Task: estimate the DFT-PBEsol result for the strontium copper silver phosphide Sr2CuAgP2 (#187).
Answer: ΔE_f -0.80 eV per atom

Q: What does OFR2 give for Ag2In2Se3S (#6) (under uniaxial strain of +1% in the [010] direction)?
A: The volume is 26.8 Å^3/atom.

Task: estimate the MEAM (force field) result for MoPt2 intermetallic (#71) ((100) plane strained biaxially by -1.6%).
Answer: strain energy 11.79 meV per atom and direction-averaged in-plane stress σ_ip (positive for tension) -8.540 GPa

Task: estimate the DFT-PBEsol result for the magnesium selenide MgSe2 (#166).
Answer: volume 24.5 Å^3/atom

Task: estimate the DFT-PBEsol result for the hafnium germanide HfGe (#225).
Answer: density of electronic states g(E) within roughly 0.2 eV on either side of the Fermi level 0.267 states/eV per atom, Fermi-surface average of v_F 4.941 10⁵ m/s, isotropically averaged Drude plasma energy 2.828 eV and orientation-averaged ρλ product 32.89 10⁻¹⁶ Ω m²

Task: estimate the B3LYP result for chalcopyrite CuGaSe2.
Answer: calculated band gap 1.59 eV
Experiment gives it a band gap of 1.68 eV (chalcopyrite).

Task: estimate the M05-2X result for CuAl2AsSe2 (#119).
Answer: calculated direct gap E_g,dir 4.442 eV

Task: estimate the DFT (LDA) result for CuAu-type CuGaS2 (remark: without LO-TO splitting).
Answer: top zone-centre optical mode 348 cm-1
In the lab, CuGaS2 (chalcopyrite, I-42d) shows a highest zone-centre phonon of 372 cm⁻¹ (Raman spectroscopy).

Task: estimate the LDA (VWN) result for spinel CdIn2O4 (#227) ((111) plane strained biaxially by -2.4%).
Answer: calculated band gap 0.97 eV

Q: What does N12 give for KCdIrH6 (F-43m)?
A: The ΔE_f is -0.01 eV per atom.

Q: What does r2SCAN0 give for zincblende GaSb (#216) (+6.75% shear, axes [110] and [001])?
A: The strain energy is 19.90 meV per atom and the shear stress is 3.469 GPa.

Task: estimate the HSE06+D3 result for SbSeCl (C2/m) (+2% biaxial strain in the (100) plane) (remark: without LO-TO splitting).
Answer: top zone-centre optical mode 241 cm-1